Calculated properties

MnBr$_2$ (P$\bar{3}$m1, #164) by revTPSS (remark: it relaxed far from the starting structure) → average volume per atom 33.6 Å^3/atom
ReB$_4$ (P6$_3$/mmc, #194) by r2SCAN → cohesive energy 6.66 eV atom⁻¹
fluorite-type AuGa$_2$ by r2SCAN → lattice parameter a 6.103 Å [expt.: a = 6.06 Å (C1 (fluorite or antifluorite type))]
HoVO4 (I41/amd) by r2SCAN+D4 → single-crystal elastic constant C33 338 GPa, single-crystal elastic constant C44 51.1 GPa, single-crystal elastic constant C66 19.2 GPa [expt.: C33 = 310.5 GPa, C44 = 48.5 GPa, C66 = 16.1 GPa]